Computed values

Within AMSET without the carriers' screening of phonons (r²SCAN's bands fitted to HSE06's, with spin-orbit coupling), As<sub>2</sub>TeSe<sub>2</sub> (C2/m) is found to have a Seebeck coefficient with 10¹⁹ electrons per cm³ at 600 K by AMSET of -276 μV/K, a rate at which polar phonons scatter electrons in the pure crystal at 600 K of 86.9 per ps and a share of polar phonons in the pure crystal's scattering of electrons at 600 K of 89 %.
Within HSE06, Sr<sub>2</sub>Ca(BO<sub>3</sub>)<sub>2</sub> (C2/m) is found to have a calculated least direct gap of 5.69 eV.
Within r2SCAN, rock-salt burnt lime is found to have a lattice thermal conductivity along a at 300 K by the Boltzmann equation in r2SCAN of 28.28 W/(m K), a lattice thermal conductivity along b at 300 K by the Boltzmann equation in r2SCAN of 28.28 W/(m K), a lattice thermal conductivity along c at 300 K by the Boltzmann equation in r2SCAN of 28.28 W/(m K), a free path beyond which half of the heat is carried at 300 K by the Boltzmann equation in r2SCAN of 33.6 nm, a mean lattice thermal conductivity with one isotope of each element at 300 K by the Boltzmann equation in r2SCAN of 29.50 W/(m K) and a share of the heat-carrying phonons' scattering that is by four-phonon collisions at 300 K by the Boltzmann equation in r2SCAN of 10.3 %. In the lab, it shows a thermal conductivity of 30 W/(m K) (300 K) and a thermal conductivity of 14 W/(m K) (ceramic, pore-free).
CaNb<sub>2</sub>O<sub>4</sub> (Pbcm) was studied in r2SCAN, where its electronic permittivity equals 7.91, its lowest optical vibration at Γ equals 48 cm⁻¹, its highest vibration at Γ, with the longitudinal shift equals 716 cm⁻¹ and its mean frequency of the polar vibrations equals 285 cm⁻¹.
SrMgAg<sub>2</sub> (P6<sub>3</sub>/mmc) was studied in r2SCAN, where its energy of formation equals -0.23 eV/atom.
BaSc<sub>2</sub>(TeO<sub>3</sub>)<sub>4</sub> (P-1) was studied in r²SCANh, of the electrons alone, at long wavelengths, where its birefringence equals 0.146 and its refractive index equals 1.875.
Within Boltzmann equation in r²SCAN+rVV10, with Hg's mass set to 112.4, HgGa<sub>2</sub>GeAs<sub>4</sub> (I-42m) (temperature: 300, mass of: Hg, mass: 112.4) is found to have a mean lattice thermal conductivity at 300 K by the Boltzmann equation in r2SCAN, with one element's mass changed of 7.25 W/(m K), a lattice thermal conductivity in its best direction at 300 K by the Boltzmann equation in r2SCAN, with one element's mass changed of 7.49 W/(m K), a lattice thermal conductivity in its worst direction at 300 K by the Boltzmann equation in r2SCAN, with one element's mass changed of 6.77 W/(m K), a ratio of the best direction's lattice thermal conductivity to the worst's at 300 K by the Boltzmann equation in r2SCAN, with one element's mass changed of 1.11, a mean lattice thermal conductivity with one isotope of each element at 300 K by the Boltzmann equation in r2SCAN, with one element's mass changed of 7.32 W/(m K) and a mean width of the phonons, as a share of their frequency, at 300 K by the Boltzmann equation in r2SCAN, with one element's mass changed of 1.24 %.
CoN (F-43m) was studied in PBEsol, where its energy of formation equals -0.03 eV/atom.
Within r²SCAN+rVV10, the SrRhAl<sub>4</sub> (001) surface (Pmma) is found to have a work function of 2.67 eV.
Within r2SCAN, the Hf<sub>2</sub>Pt<sub>3</sub>Zn (0001) surface (P-3m1) is found to have a work function of 4.63 eV.
NaAlPH (P6<sub>3</sub>mc) was studied in HSE06, where its calculated band gap equals 3.10 eV.
Within isotropic Eliashberg theory in r²SCAN, ordered ScSe<sub>0.5</sub>S<sub>0.5</sub> (R-3m) (spin-orbit: if heavy) is found to have a superconducting temperature by isotropic Eliashberg theory of 1.2 K.
Rb<sub>2</sub>Zn<sub>5</sub>As<sub>4</sub> (Cmcm) was studied in Boltzmann equation in r²SCAN, where its share of the lattice thermal conductivity that is tunnelling between modes at 300 K by the Boltzmann equation in r2SCAN equals 18.98 %, its ratio of the best direction's lattice thermal conductivity to the worst's at 300 K by the Boltzmann equation in r2SCAN equals 1.50, its lattice thermal conductivity in r2SCAN at 300 K in the worst direction equals 1.10 W/(m K), its mean width of the phonons, as a share of their frequency, at 300 K by the Boltzmann equation in r2SCAN equals 4.83 % and its mean lattice thermal conductivity at 300 K by the Boltzmann equation in r2SCAN equals 1.45 W/(m K).
Within r2SCAN, Ga<sub>8</sub>SiO<sub>14</sub> (Pmc2<sub>1</sub>) is found to have a calculated band gap of 2.91 eV.
Within the Bethe-Salpeter equation for an X-ray absorption spectrum (on r²SCAN's bands), YSc<sub>3</sub>O<sub>6</sub> (P2<sub>1</sub>/m) is found to have a cross-section at the first peak of the O K edge by the Bethe-Salpeter equation of 1.59 Mb.
CaLa4N4 (I4/m) was studied in r2SCAN, where its root-mean-square Fermi velocity equals 4.35 10⁵ m/s, its plasma frequency along a equals 2.25 eV, its plasma frequency along b equals 2.25 eV and its plasma frequency along c equals 3.01 eV.
Within r²SCAN, without spin-orbit coupling, over all directions, Sr<sub>2</sub>Sn<sub>3</sub>O<sub>8</sub> (P6<sub>3</sub>mc) is found to have a mean electron mass of 0.37 m_e.
LaGaSe2 (R-3m) was studied in HSE06, where its volume equals 29.7 Å³/atom.
Cu<sub>2</sub>Mg(PO<sub>4</sub>)<sub>2</sub> (P-1) (temperature: 300) was studied in Boltzmann equation in the hybrid HSE06, where its mean width of the phonons, as a share of their frequency, at 300 K by the Boltzmann equation in HSE06 equals 3.75 % and its share of the lattice thermal conductivity that is tunnelling between modes at 300 K by the Boltzmann equation in HSE06 equals 20.54 %.
The (011) surface of lead thiohypodiphosphate (Pb<sub>2</sub>P<sub>2</sub>S<sub>6</sub>) (P2<sub>1</sub>/c) was studied in r²SCAN+rVV10, where its surface energy equals 0.28 J/m2.
Y<sub>3</sub>GaO<sub>6</sub> (Cmc2<sub>1</sub>) was studied in derived from AMSET without the carriers' screening of phonons (r²SCAN's bands fitted to HSE06's, with spin-orbit coupling), and from the phonons' Boltzmann equation (r²SCAN), where its peak figure of merit with electrons at 900 K for the lattice scaled from 300 K equals 0.0759.
Within r²SCAN+U+rVV10, CuVO<sub>4</sub> (Imma) is found to have a density of 4.65 g/cm³ and an energy above competing phases of 130 meV/atom.
Within r²SCAN, from the optical spectrum, 413 MAX phase AlTi<sub>4</sub>N<sub>3</sub> is found to have a plasma energy of the free electrons of 1.68 eV.
CsAlS<sub>2</sub> (C2/c) was studied in r²SCAN+rVV10, where its volume equals 30.1 Å³/atom.